At the r²SCAN+D4 level, pyrite-type LiO₂(001) (film thickness 12.0 Å) (remark: doubtful: the cells may be in different spin or electronic states, so their differences needn't come from the stated change) shows a surface energy per unit area of -0.3 J m-2. At the r²SCAN+D3(BJ) level, a sheet of Ga2SeS (Cm) (2 layers) shows an average nearest-neighbor distance ⟨dNN⟩ of 2.370 Å, a z_max − z_min of the atomic positions of 12.76 Å and a mean interlayer distance of 7.937 Å. At the HSE level, Na₄Lu₄Se₅S₃ (Cm) shows an enthalpy of mixing ΔH_mix from the R3̄m end members NaLuSe₂ and NaLuS₂ of 8.784 meV atom⁻¹. According to HSE, a S atom occupying a Se lattice site (next to 2 Cd and 2 Mg) in MgCd₂SeTe₂ (P1) (1/6 substitution) has a theoretical largest energy gap near the Fermi level of 1.863 eV and a theoretical ε(lowest unoccupied) − ε(highest occupied) of 1.863 eV. At the GGA-PBEsol level, Ti substituting for Zr in Zr2ZnN (R-3m) (1 in 14) shows a density of states N(E) averaged over approximately EF ± 0.4 eV of 0.497 states/eV per atom. At the N12-SX level, MgVO₃(110) (Cmcm) (film thickness 4.7 Å) shows an ionization energy of 5.6 eV. At the HSE level, a Sn atom occupying a Sb lattice site in Ba₂Au₄Ga₃Sb (P4̄m2) (1/4 substitution) shows a density of states N(E) averaged over approximately EF ± 0.4 eV of 0.397 states/eV per atom. At the LDA+U level, Cu₂As₂ClF₉ (P1) (mid pair) (remark: not the ground state; doubtful: it includes the strain energy of another functional's geometry) shows an energy of the pair relative to the two isolated defects of -0.275 eV. At the r²SCAN level, a neutral vacant Mo site (next to 3 C and 3 N) in NbMo₃C₂N₂ (P6̄m2) (simulation box of 32 atoms) shows a density of states N(E) averaged over approximately EF ± 0.4 eV of 0.347 states/eV per atom. According to r²SCAN+rVV10, Sn8Se7S (P1) has a mean Se–neighbor distance (3 nearest neighbors) of 2.777 Å. According to GGA-PBEsol, a neutral vacant Cr site in CrRh₂Sn (I4/mmm) (32 atoms per supercell, pure elements as reference) has an E_form of 1.1 eV. At the HSE level, SrUO₄ (R3̄m) (remark: doubtful) shows a hole eff. mass (directional harmonic avg.) of 1.476 mₑ. According to r²SCAN, SnPb₅SeTe₅ (Pm) has a formation energy from the elements of -0.5 eV/atom. At the LDA level, ThCr2Si2-type LaCo₂P₂(101) (film thickness 7.1 Å) (remark: doubtful: it includes the strain energy of another functional's geometry) shows a surface energy per unit area of 1.6 J m-2. According to HSE, the (10-10) surface of KBiTe2 (R-3m) (6.5 Å film) (remark: doubtful: it includes the strain energy of another functional's geometry) has a surface energy per unit area of 0.5 J m-2. Experiment gives LuVO4 (I41/amd) an optical gap of 3.76 eV (at an unstated temperature, by optical absorption, on a single crystal). At the r²SCAN level, a Ti atom occupying a Lu lattice site in scheelite-type LuVO₄ (I4₁/a) (1/4 substitution) shows a theoretical largest energy gap near the Fermi level of 2.005 eV and a theoretical ε(lowest unoccupied) − ε(highest occupied) of 0.151 eV. According to r²SCAN, MnCo₆P₄ (P6̄m2) (remark: doubtful) has an elastic constant C44 of 96.68 GPa and a Poisson's ratio νH in the Hill approximation of 0.288. At the GGA-PBEsol level, CsTlF₂(010) (C2/m) (film thickness 8.3 Å) shows an ionization energy of 5.1 eV. At the optB88-vdW level, Sc₄Hf₃ZrN₈ (R3̄m) shows a density of states N(E) averaged over approximately EF ± 0.4 eV of 0.232 states/eV per atom. According to HISS, the (010) surface of Pd4Cu3In2 (C2/m) (6.0 Å film) has a theoretical band gap of 0.0 eV. According to r²SCAN+D3(BJ), Hf₂PtS₄Se₂ (P3m1) has a cell parameter a of 3.644 Å and a length of lattice vector c of 17.34 Å. At the HISS level, NpS₂(001) (P4/nmm) (film thickness 7.5 Å) shows a magnetization M of 1.3 μB/atom. At the HSE level, CsBe2I5 (C2) shows a theoretical largest energy gap near the Fermi level of 4.889 eV and a theoretical ε(lowest unoccupied) − ε(highest occupied) of 4.889 eV. At the r²SCAN level, Ag₃In (C2/m) shows a cell parameter a of 5.874 Å, a unit-cell parameter b of 5.874 Å and a length of lattice vector c of 8.998 Å. At the GGA-PBEsol level, a neutral Au-on-U antisite in UAu2Al2 (Cmme) (30-atom cell) (remark: not the ground state) shows an average outward displacement of the defect's nearest neighbors of 0.010 Å and a maximum displacement of a host atom from its unrelaxed position of 0.185 Å. According to r²SCAN, SrZn3 (R-3m) has a density of states N(E) averaged over approximately EF ± 0.2 eV of 0.433 states/eV per atom and a mean Fermi velocity ⟨vF⟩ of 7.239 10⁵ m/s. According to GGA-PBEsol, CoV (P6₃/mmc) has a V/N of 12 A^3/atom. According to r²SCAN+D3(BJ), a Nb atom occupying a Mo lattice site in MoOCl₄ (I4) (1/4 substitution) has a cell parameter a of 8.388 Å, a length of lattice vector c of 4.019 Å, a mean nearest-neighbor distance dNN of the dopant site of 1.737 Å and a ΔV/V (per-atom volumes) of 0.978 %. At the rev-vdW-DF2 level, a Cl atom occupying a Se lattice site (site 1 of 2) in 4H(b)-TaSe₂ (1/24 substitution) (remark: doubtful: it includes the strain energy of another functional's geometry) shows a substitution energy E_sub of -0.7 eV. According to BLYP, MnAl₃ (Fmmm) has a magnetization M of 0.4 μB/atom. According to DD-RSH-CAM, a neutral Sr-on-Ca antisite in SrCa2TeO6 (R-3) (40-atom cell) has a theoretical largest energy gap near the Fermi level of 7.219 eV and a theoretical ε(lowest unoccupied) − ε(highest occupied) of 7.219 eV. According to r²SCAN, Ti₆PtSn₂ (P6̄2m) has a density of states N(E) averaged over approximately EF ± 0.4 eV of 0.963 states/eV per atom.